1. Ba-Ir-Sn compound BaIr2Sn2, (010)-cut slab, about 12 Å thick (on the ordered crystal's own axes), with Ge for the outermost Sn: r2SCAN meta-GGA mean density of states in a window of roughly ±0.2 eV centred on EF 0.454 states/eV per atom
2. rhombohedral Al4AsInP4(11-20) surface (No. 160), 5.9 Å film: HSE06 hybrid DFT electron affinity (EA) 4.81 eV
3. monoclinic CdS3SeZn3(010) surface (No. 8), 3.9 Å film: HSE06 hybrid DFT calculated smallest valence-to-conduction band gap at the same k-point 3.825 eV
4. orthorhombic ruthenium boride RuB2(100) surface (No. 59), 18.5 Å film: DFT (PBEsol) work function Φ 5.11 eV
5. orthorhombic barium nickel oxide BaNiO2 (No. 63), Si_Ni defect, 1 in 8: WC total spin moment per cell 2 μ_B, maximum local spin moment 0.788 μ_B
6. rhombohedral indium zirconium bromide In2ZrBr6 (No. 148): TASK (remark: doubtful) hole effective mass (harmonic mean over directions) 1.162 mₑ
7. cubic CuO6PoRa2 (No. 225), Se_Po defect, 1 in 4: r2SCAN meta-GGA mean density of states in a window of roughly ±0.4 eV centred on EF 0.496 states/eV per atom
8. orthorhombic Pd-Au-In compound PdAu14In (No. 38), neutral H_i defect, 32-atom cell: DFT (PBEsol) mean density of states in a window of roughly ±0.4 eV centred on EF 0.290 states/eV per atom
9. monoclinic Al3As6Ga5Sb2 (No. 6), Sn_Sb defect (next to 1 Al and 3 Ga), 1 in 4: DFT-LDA calculated gap between the highest occupied and lowest unoccupied levels 0.000 eV
10. orthorhombic niobium molybdenum silicide NbMoSi(001) surface (No. 62), 8.0 Å film: SCAN+rVV10 work function Φ 4.58 eV
11. CsAlCl4 (Pnma), (100) surface, 5.8 Å film: DFT-LDA (remark: doubtful: it includes the strain energy of another functional's geometry) γ_surf 0.12 J m-2
12. monoclinic yttrium tantalum niobium oxide Y2TaNbO8 (No. 5): SevenNet-0 (machine-learned potential) bulk modulus B0 138 GPa
13. cubic manganese rhodium boride Mn2Rh6B(111) surface (No. 225), 4.5 Å film: DFT (PBEsol) γ_surf 2.38 J m-2
14. monoclinic MoS3SeW (No. 10), 2D form, 1 layer: HSE06+D3 electron effective mass m* 0.38 mₑ
15. Ag2CuPS4 (I-4): PET-OMAD-S+D3(BJ) (machine-learned potential) (remark: without LO-TO splitting) top zone-centre optical mode 486 1/cm
16. tetragonal GeSe2 (No. 92): MACE-MPA-0 (machine-learned potential) E_form -0.22 eV atom⁻¹; vs experimental value: GeSe2 (phase not stated): formation enthalpy -93.2 kJ/mol (298.15 K)
17. MgHg2S3 (Imm2), (010) surface, 18.4 Å film: HSE06 hybrid DFT calculated smallest valence-to-conduction band gap at the same k-point 1.822 eV
18. K3Ag3As2 (R-3m): HSE06 hybrid DFT density 4.295 g/cm3, average nearest-neighbor distance 2.905 angstrom, a 6.071 angstrom, lattice constant c 21.47 angstrom, mean As–neighbor distance (3 nearest neighbors) 2.555 angstrom; vs experimental value: a = 5.99, c = 21.35 Å (diffraction)
19. NpO5Se, Sc_Np defect in a sheet, 1 in 4: DFT (PBEsol) IP 7.65 eV
20. rhombohedral potassium yttrium telluride KYTe2(10-10) surface (No. 166), 5.1 Å film: HSE06 hybrid DFT electron affinity (EA) 2.98 eV
21. Tl4InBr5 (I4/m), (100) surface, 20.7 Å film: HSE06 hybrid DFT average nearest-neighbor distance 3.209 angstrom, distance between the top and bottom atomic planes of the slab 19.96 angstrom, closest atom–atom distance 3.052 angstrom
22. FePt4Pd4 (I4/mmm): optPBE-vdW mean density of states in a window of roughly ±0.2 eV centred on EF 1.079 states/eV per atom, spin polarization near the Fermi level -10.75 %, maximum local spin moment 3.216 μ_B
23. In4GaAs4Sb (Imm2), neutral As vacancy (site 2 of 4), 30-atom cell: PBE0 calculated maximum bandgap in the neighbourhood of the Fermi energy 0.339 eV, calculated gap between the highest occupied and lowest unoccupied levels 0.000 eV
24. molybdenum rhenium sulfide MoReS4, neutral Mo_Re defect (site 2 of 2) in a sheet, 36-atom cell, from the pure elements: HSE06 hybrid DFT (remark: doubtful: it includes the strain energy of another functional's geometry) formation energy -1.00 eV